* PdRh3 [Pm-3m]: LDA calculated electronic band gap 0.00 eV
* Cu: PBEsol single-crystal elastic constant C44 94.27 GPa, ħω_p (directional average) 9.079 eV, direction-averaged ρλ 6.521 10⁻¹⁶ Ω m², ν (Hill average) 0.341, isotropic aggregate VP 5.172 km/s, isotropic aggregate VS 2.542 km/s; vs observed: C44 75.4 GPa (single crystal, 298 K, adiabatic), plasma energy 9 eV (approximate, Drude plasma energy), Poisson's ratio 0.34 (isotropic), longitudinal speed of sound 4.76 km/s (polycrystal, 295 K), transverse speed of sound 2270 m/s (298 K, rolled)
* zinc-blende ZnS: PBEsol lattice parameter along the a axis 5.359 Å, density 4.206 g/cm3, mean NN distance 2.320 Å, shortest S–neighbor distance in the first coordination shell 2.320 Å, longest S–X distance (X = first-shell neighbor) 2.320 Å; vs observed: a = 5.41 Å (quoted from Landolt-Börnstein), density 4.079 g/cm³ (cubic, single crystal, 302 K)
* NaN3 [R-3m], at 6 GPa: PBEsol ΔV/V -15.74 %
* chalcopyrite GaP0.5As0.5: PBEsol (remark: doubtful: the result may have an error that comes from the set-up or the analysis) bulk modulus K 69 GPa
* hcp Zn [P6_3/mmc]: r2SCAN lattice parameter along the a axis 2.622 Å, cell length c 4.823 Å, density 7.559 g/cm3, mean NN distance 2.622 Å, mean interatomic distance between zinc and its 12 nearest neighbouring atoms 2.735 Å; vs observed: a = 2.66, c = 4.937 Å (hcp), density 7.14 g/cm³ (hexagonal close-packed)
* hawleyite (CdS): PBEsol density 4.831 g/cm3, mean NN distance 2.527 Å, lattice parameter along the a axis 5.835 Å, minimum distance from Cd to any other atom 2.527 Å; vs observed: density 4.82 g/cm³ (cubic), a = 5.825 Å (zincblende, 298 K)
* Ba2N [R-3m]: PET-OMAD-S (machine-learned potential) V/N 35.1 Å³/atom; vs observed: volume 35.03 Å³/atom (293 K, diffraction)
* Al4PAsSb2 [I-42m]: LDA (remark: doubtful: it includes the strain energy of another functional's geometry) E_f -0.30 eV per atom
* Sc2InN3 [P-3m1]: PBEsol V/N 11.6 Å³/atom
* hexagonal La2O2S, at p = 16 GPa: PBEsol+D3 hole effective mass mh* harmonically averaged over directions 1.601 m₀
* ordered AlAs0.5Sb0.5 [P-4m2]: r2SCAN isotropic aggregate VS 3.078 km/s, θD from the mean sound velocity 343.3 K